First-principles data

We ran DFT-PBEsol on HgMnTe₂ (Pmmm) and found that its density is 8.401 g/cm³, its mean distance to the nearest neighbour is 2.929 Å, its lattice constant a is 4.128 Å, its lattice constant b is 4.157 Å, its lattice constant c is 5.884 Å and its mean distance from the Hg site to its 6 nearest neighbours is 2.933 Å.

We ran DFT-PBEsol on YAl3N4 (Pmmm) and found that its density is 4.677 g/cm³, its mean distance to the nearest neighbour is 2.074 Å, its lattice constant a is 2.996 Å, its lattice constant b is 4.427 Å, its lattice constant c is 6.047 Å and its mean distance from the Al site to its 6 nearest neighbours is 2.128 Å.

When ordered W₀.₅Mo₀.₅O₃ (P2₁/m) (P21/m-ordered, unlike-pair fraction 33%) is calculated with rev-vdW-DF2, the density is 6.124 g/cm³, the mean distance to the nearest neighbour is 1.788 Å, the lattice constant a is 3.842 Å, the lattice constant b is 3.739 Å, the lattice constant c is 14.20 Å and the β of the conventional cell is 91.69 °.

When InWO₃ (Pm3̄m) (under uniaxial strain of -1.5% in the [001] direction) is calculated with DFT-PBEsol, the density is 9.332 g/cm³, the mean distance to the nearest neighbour is 2.133 Å, the shortest distance from In to its first shell of neighbours is 2.785 Å, the longest distance from In to its first shell of neighbours is 2.812 Å and the mean transverse strain is 0.376 %.

Measurements on unstrained Cu2O (cubic, Pn-3m) find a density of 6 g/cm³ (298 K). When cuprite (Cu₂O) (under uniaxial strain of -0.75% in the [001] direction) is calculated with DFT-PBE, the density is 5.892 g/cm³, the mean distance to the nearest neighbour is 1.871 Å, the shortest distance from O to its first shell of neighbours is 1.871 Å, the longest distance from O to its first shell of neighbours is 1.871 Å and the mean transverse strain is 0.348 %.

We ran DFT-PBE on BaMn₂As₂ (I4/mmm) (antiferromagnetic order between adjacent (100) planes) and found that its density is 5.850 g/cm³ and its mean distance to the nearest neighbour is 2.701 Å.

In experiments on InSb (F-43m), the density is 5.77 g/cm³ (300 K). In experiments on InSb (P63mc), a = 4.571, c = 7.522 Å (nanostructure, X-ray diffraction). When wurtzite InSb (P6₃mc) is calculated with DFT-PBEsol, the density is 5.671 g/cm³, the mean distance to the nearest neighbour is 2.821 Å, the lattice constant a is 4.599 Å, the lattice constant c is 7.565 Å and the mean distance from the Sb site to its 4 nearest neighbours is 2.823 Å.

Measurements on ScAlO3 (perovskite, Pnma) find a density of 4.28 g/cm³. We ran DFT-PBEsol on ScAlO₃ (R3̄) (R3-ordered, unlike-pair fraction 57%) and found that its density is 3.977 g/cm³ and its mean distance to the nearest neighbour is 1.922 Å.

When TaWO₄ (Cmmm) is calculated with DFT-PBE, the density is 10.16 g/cm³, the mean distance to the nearest neighbour is 2.010 Å, the lattice constant a is 7.065 Å, the lattice constant b is 7.105 Å, the lattice constant c is 2.791 Å and the mean distance from the W site to its 6 nearest neighbours is 2.040 Å.

When TiVSi₄ (F222) is calculated with DFT (LDA), the density is 4.535 g/cm³, the mean distance to the nearest neighbour is 2.472 Å, the lattice constant a is 4.628 Å, the lattice constant b is 7.999 Å, the lattice constant c is 8.354 Å and the mean distance from the V site to its 10 nearest neighbours is 2.597 Å.

We ran DFT-PBE on Sc2SSe2 (P-6m2) and found that its density is 3.656 g/cm³, its mean distance to the nearest neighbour is 2.625 Å, its lattice constant a is 4.121 Å, its lattice constant c is 8.644 Å and its mean distance from the Sc site to its first shell of neighbours is 2.690 Å.

When Pt₄AgPdSn₂ (R3m) is calculated with DFT-PBEsol, the density is 15.58 g/cm³, the mean distance to the nearest neighbour is 2.739 Å, the lattice constant a is 4.521 Å, the lattice constant c is 22.26 Å and the mean distance from the Pt site to its first shell of neighbours is 2.879 Å.

We ran DFT-PBE on CuCdSn₂O₆ (R3) and found that its density is 6.694 g/cm³, its mean distance to the nearest neighbour is 2.098 Å, its lattice constant a is 5.473 Å, its lattice constant c is 14.61 Å and its mean distance from the Cu site to its 6 nearest neighbours is 2.180 Å.

We ran PBE+D3(BJ) on Janus SnSSe and found that its density is 5.291 g/cm³, its mean distance to the nearest neighbour is 2.643 Å, its lattice constant a is 3.753 Å, its lattice constant c is 5.909 Å and its mean distance from the Sn site to its 6 nearest neighbours is 2.657 Å.

When ZnRh₂O₄ spinel (under biaxial strain of -1% in the (001) plane) is calculated with DFT-PBE, the density is 7.022 g/cm³, the mean distance to the nearest neighbour is 2.031 Å, the shortest distance from Rh to its first shell of neighbours is 2.058 Å, the longest distance from Rh to its first shell of neighbours is 2.065 Å and the strain normal to the (001) plane is 1.120 %.

We ran rVV10 on MnTaSe₂Te₂ (P6̄m2) (remark: not the ground state) and found that its density is 7.347 g/cm³, its mean distance to the nearest neighbour is 2.669 Å, its lattice constant a is 3.579 Å, its lattice constant c is 13.22 Å and its mean distance from the Mn site to its 6 nearest neighbours is 2.686 Å.

When MnZnBr₄ (P2/m) is calculated with rev-vdW-DF2, the density is 4.715 g/cm³, the mean distance to the nearest neighbour is 2.648 Å, the lattice constant a is 6.201 Å, the lattice constant b is 3.789 Å, the lattice constant c is 6.594 Å and the β of the conventional cell is 90.03 °.

We ran DFT-PBE on RuCuAl₂ (P4/mmm) and found that its density is 6.714 g/cm³, its mean distance to the nearest neighbour is 2.589 Å, its lattice constant a is 3.073 Å, its lattice constant c is 5.724 Å and its mean distance from the Ru site to its 8 nearest neighbours is 2.576 Å.

When B20 RuGe (under biaxial strain of +1.5% in the (001) plane) is calculated with DFT-PBEsol, the density is 10.12 g/cm³, the mean distance to the nearest neighbour is 2.452 Å, the shortest distance from Ge to its first shell of neighbours is 2.452 Å, the longest distance from Ge to its first shell of neighbours is 3.052 Å and the strain normal to the (001) plane is -1.639 %.

When KScNb₂O₆ (P4/mmm) is calculated with DFT-PBE, the density is 4.734 g/cm³, the mean distance to the nearest neighbour is 2.147 Å, the lattice constant a is 4.020 Å, the lattice constant c is 7.940 Å and the mean distance from the Nb site to its 6 nearest neighbours is 2.007 Å.

When NbTiC2 (R-3m) is calculated with DFT-PBE, the density is 6.373 g/cm³, the mean distance to the nearest neighbour is 2.198 Å, the lattice constant a is 3.122 Å, the lattice constant c is 15.26 Å and the mean distance from the Nb site to its 6 nearest neighbours is 2.222 Å.

We ran DFT-PBEsol on PrFeNi4 (P-6m2) and found that its density is 9.033 g/cm³, its mean distance to the nearest neighbour is 2.472 Å, its lattice constant a is 4.821 Å, its lattice constant c is 3.942 Å and its mean distance from the Pr site to its 18 nearest neighbours is 3.003 Å.

Experiment gives CsPbF3 (Pm-3m) a density of 6 g/cm³ and a = 4.8 Å. We ran DFT-r2SCAN on cubic CsPbF₃ (Pm3̄m) and found that its density is 5.844 g/cm³, its mean distance to the nearest neighbour is 2.616 Å, its lattice constant a is 4.832 Å and its mean distance from the F site to its 2 nearest neighbours is 2.416 Å.

When SnMoSe₂Te₂ (P3m1) is calculated with PBE+D3(BJ), the density is 7.036 g/cm³, the mean distance to the nearest neighbour is 2.740 Å, the lattice constant a is 3.505 Å, the lattice constant c is 13.93 Å and the mean distance from the Sn site to its 6 nearest neighbours is 2.950 Å.